crystal & space group & case & method & remark & result & expt. \\
\hline
Ag$_{2}$Cl$_{3}$Na & I4/mmm & - & PBEsol & - & conduction-band effective mass 0.29 m_e & - \\
full-Heusler AlMnNi$_{2}$ & - & - & HSE06 & - & cell volume per atom 12.5 Å³ per atom & - \\
CdFeRhSc & F$\bar{4}$3m & - & r2SCAN & - & cell volume per atom 16.4 Å³ per atom & - \\
TaH (tantalum monohydride) & Cccm & - & vdW-DF3-opt2 & - & calculated energy gap 0.00 eV & - \\
IrPtW$_{2}$ & I4/mmm & - & PBEsol & - & density of electronic states g(E) within roughly 0.2 eV on either side of the Fermi level 0.594 states/eV per atom; average v$_{F}$ 5.169 10⁵ m/s; modulus of rigidity (Hill average) 195.6 GPa; VRH Young's modulus 494.0 GPa; intraband plasma frequency ω$_{p}$ (isotropic average) 6.528 eV; intraband plasma energy for polarisation parallel to the basal plane 7.030 eV & - \\
Cd$_{2}$MgSeTe$_{2}$ & Cm & - & PET-MAD-S 1.6 (machine-learned potential) & - & bulk modulus K 40 GPa & - \\
Al$_{2}$HfZn & I4/mmm & at the lattice parameters of TaZnAl$_{2}$ & PBEsol & - & ρλ perpendicular to the c-axis 9.604 10⁻¹⁶ Ω m²; out-of-plane (c-axis) ρλ product 9.061 10⁻¹⁶ Ω m² & - \\
KRhSe2 & R3m & - & r2SCAN & - & calculated energy gap 1.04 eV & - \\
Au$_{2}$HfRh & P4/mmm & - & r2SCAN & - & density 16.54 g cm⁻³; mean nearest-neighbour (NN) spacing 2.868 Å; cell length a 4.055 Å; lattice parameter c 4.124 Å; average distance from the Hf site to its 12 nearest neighbors 2.884 Å & - \\
C$_{2}$SiW & Pmn2$_{1}$ & - & SG4 & - & density of electronic states g(E) within roughly 0.2 eV on either side of the Fermi level 0.463 states/eV per atom & - \\
AgCuGe$_{2}$N$_{2}$O$_{2}$ & Pm & - & r2SCAN & - & static dielectric constant κ 8.3 & - \\
Hf$_{2}$O$_{7}$Sc$_{2}$ & C2/m & - & PBEsol & - & E$_{form}$ -3.51 eV atom⁻¹ & - \\
Lu2Ti2O7 & C2/m & +3% uniaxial strain along [001] & r2SCAN & - & cell volume per atom 14.3 Å³ per atom & - \\
Ga2AlP2As & Imm2 & - & HSE06 & doubtful & conduction-band effective mass 0.35 m_e & - \\
Ca$_{3}$SSe$_{2}$ & P$\bar{3}$m1 & under an applied pressure of 1 GPa & r2SCAN & - & volumetric change -1.726 % & - \\
BaPbSe2 & R-3m & - & PBEsol & - & hole effective mass (harmonic mean over directions) 0.343 m_e; modulus of rigidity (Hill average) 23.94 GPa; VRH Young's modulus 61.31 GPa; C$_{11}$ 75.82 GPa; C$_{12}$ 24.49 GPa & - \\
GaMoNbSc & P4mm & (110)-plane biaxial strain: +1% & LDA & - & density of electronic states g(E) within roughly 0.2 eV on either side of the Fermi level 0.684 states/eV per atom; average v$_{F}$ 3.127 10⁵ m/s; elastic strain energy 2.066 meV atom⁻¹; average of the two in-plane principal stresses (tension taken as positive) 2.074 GPa & - \\
CaAl$_{2}$SiSn & #156 & - & N12 & - & E$_{form}$ -0.14 eV atom⁻¹ & - \\
CuRu$_{2}$W & Pmmm & - & HSE06 & - & calculated energy gap 0.00 eV & - \\
CuGaNiRh & F$\bar{4}$3m & - & PET-OMat-S (machine-learned potential) & - & lowest zone-center optical phonon frequency (negative if imaginary) 173.8 cm-1 & - \\
Bi$_{5}$O$_{12}$SbW & P1 & - & r2SCAN & - & static dielectric constant κ 40.7 & - \\
As$_{2}$CdMgRb$_{2}$ & P$\bar{4}$m2 & - & PBEsol & - & C$_{13}$ 14.18 GPa; C$_{33}$ 32.89 GPa; C$_{44}$ 11.98 GPa; ν (Hill average) 0.232; polycrystalline longitudinal elastic wave velocity v$_{l}$ 3.259 km/s; transverse wave speed c$_{T}$ in a polycrystalline solid 1.926 km/s & - \\
MgTe (magnesium telluride) & R3m & - & PBEsol & - & calculated lowest direct band-gap energy E$_{dir}$ 2.362 eV & MgTe (F-43m): band gap 3.67 eV (2 K) \\
C$_{2}$V$_{2}$W & R$\bar{3}$m & - & HSE06 & - & bulk modulus K 283 GPa & - \\